1. CrAu12Zn3 intermetallic [P4/mmm]: r²SCAN volume per atom 16.8 Å3/atom
2. C12H17BO4S [P-1]: r2SCAN+rVV10 volume per atom 9.0 Å3/atom
3. MnPd7Sb2 (manganese palladium antimonide) [I4/mmm]: r²SCAN average Mn Bader charge 0.97 e, average Pd Bader charge -0.31 e, average Sb Bader charge 0.61 e
4. BaCu2O7SrTlY [Pm]: r²SCAN closest Cu–O contact distance 1.92 Å, closest Tl–O contact distance 2.10 Å, closest Y–O contact distance 2.39 Å, closest Sr–O contact distance 2.47 Å, closest Ba–O contact distance 2.69 Å
5. CsS4Sb2 [P-1]: GW (G₀W₀@r2SCAN) theoretical smallest direct band-gap energy E_g,dir 2.54 eV, quasiparticle renormalization factor Z at the VBM 0.75, renormalisation factor Z at the conduction-band minimum 0.78, theoretical E_gap with SO coupling 2.12 eV, theoretical SOC-corrected minimum direct gap 2.52 eV [lab value: optical gap 2.05 eV (at an unstated temperature)]
6. Na3PrNd2Te6 (sodium praseodymium neodymium telluride) [C2/m]: r2SCAN+rVV10 closest Nd–Te contact distance 3.17 Å, closest Pr–Te contact distance 3.19 Å, closest Na–Te contact distance 3.22 Å
7. YTiP2 (yttrium titanium phosphide) [R-3m]: r²SCAN resistivity–mean free path product along the worst axis 18.1 ×10⁻¹⁶ Ω m²
8. half-Heusler RhSbTi: r2SCAN + spin-orbit coupling valence-band split-off energy 0.13 eV, valence-band spin splitting Δ_v 0.00 meV, spin-splitting energy ΔE (CB) 0.00 meV
9. ThCr2Si2-type Ir2Si2Yb: r²SCAN m(Yb) 0.26 μ_B
10. KSr2USe5 (potassium strontium uranium selenide) [Immm]: r2SCAN+rVV10 m_e* along a 3.5 m_e, m_e* along c 5.7 m_e, electron effective mass along the b axis 11 m_e
11. MnCoB3 (manganese cobalt boride) [Cmcm]: r²SCAN density of states at the Fermi level 0.30 per eV per atom
12. BaSi(PO4)2 [R-3m]: r²SCAN main component V_zz of the EFG tensor at P -2.99 ×10²¹ V/m², quadrupole asymmetry parameter for phosphorus 0.00